| compound | space group | method | remark | volume per atom [A^3/atom] | lab value |
|---|---|---|---|---|---|
| hashemite (BaCrO4) | - | r2SCAN+D4 | - | 15.2 | volume = 15.38 Å³/atom (diffraction) |
| rock-salt CsH | Fm-3m | PBE0 | - | 32.7 | volume = 32.40 Å³/atom (diffraction) |
| double perovskite Ba2EuSbO6 | - | r2SCAN+rVV10 | - | 15.3 | volume = 15.29 Å³/atom (diffraction) |
| GaN | - | r2SCAN0 | - | 11.2 | volume = 11.52 Å³/atom (diffraction) |
| cotunnite-type BaH2 | - | SCAN | - | 18.4 | volume = 18.54 Å³/atom (diffraction) |
| monoclinic KLuW2O8 | - | r2SCAN | - | 12.9 | volume = 12.78 Å³/atom (293 K, diffraction) |
| ferroelectric LiNbO3 | R3c | B3LYP | - | 10.8 | volume = 10.62 Å³/atom (diffraction) |
| Cs5P5Se12 | P-4 | vdW-DF2 | - | 36.9 | volume = 33.46 Å³/atom (292 K, diffraction) |
| orthorhombic SiSe2 | Ibam | r2SCANh | - | 30.6 | volume = 28.28 Å³/atom (diffraction) |
| Na2Zn3(SeO3)4 | C2/c | r2SCAN | - | 14.2 | volume = 14.16 Å³/atom (293 K, diffraction) |
| Ag2VI3O11 | Pbca | revPBE+D3 | - | 14.4 | - |
| MgO | - | PET-MAD (a learned potential that was trained on r2SCAN), at its own relaxed structure and not DFT's | - | 9.3 | volume = 9.34 Å³/atom (296 K, diffraction) |
| AlCl3 | C2/m | PBE+D3 | - | 22.5 | volume = 22.09 Å³/atom (diffraction) |
| orthorhombic CsPbBr3 | Pnma | rVV10 | it relaxed far from the starting structure | 39.8 | volume = 39.66 Å³/atom (293 K, diffraction) |
| MAX-phase Ti2GaN | - | rev-vdW-DF2 | - | 12.9 | - |
| 3R-AgInO2 | - | RPBE | - | 15.9 | volume = 14.63 Å³/atom (diffraction) |
| monoclinic TlGaSe2 | C2/c | optB86b-vdW | it relaxed far from the starting structure | 28.1 | volume = 28.00 Å³/atom (diffraction) |
| aragonite (CaCO3) | - | r2SCAN+rVV10 | - | 11.0 | volume = 12.52 Å³/atom (diffraction) |
| orthorhombic PtSi | Pnma | BEEF-vdW | - | 15.5 | volume = 14.79 Å³/atom (diffraction) |
| rock-salt HoN | - | AM05 | - | 14.0 | volume = 14.47 Å³/atom (diffraction) |
| Ti5Ge3 | P63/mcm | OFR2 | - | 15.8 | volume = 16.06 Å³/atom (diffraction) |
| Nd10OSe14 | I41/acd | AM05 | - | 24.8 | volume = 25.10 Å³/atom (293 K, diffraction) |
| CuFeS2 | I-42d | revTPSS | - | 17.7 | volume = 18.22 Å³/atom (diffraction) |
| LiMgVO4 | Cmcm | r2SCAN+D4 | - | 10.6 | volume = 10.80 Å³/atom (293 K, diffraction) |
| AlB2-type VB2 | - | r2SCAN0 | - | 7.5 | volume = 7.82 Å³/atom (diffraction) |
| gamma-CuI | - | revTPSS | - | 26.9 | volume = 29.08 Å³/atom (diffraction) |
| spessartine (Mn3Al2Si3O12) | - | PBE+U | - | 10.2 | volume = 9.77 Å³/atom (103 K, diffraction) |
| YCd4O(BO3)3 | Cm | LDA | - | 11.4 | volume = 11.94 Å³/atom (293 K, diffraction) |
| Sc5Si3 | P63/mcm | r2SCANh | - | 19.6 | - |
| CeNiC2 | Amm2 | PBE | - | 13.1 | - |
| Hf3Ge2 | P4/mbm | BLYP | - | 19.8 | - |
| Ba6Al4(B6O13)(B6O14)(BO3)2 | P-1 | rVV10 | - | 12.7 | volume = 12.44 Å³/atom (290 K, diffraction) |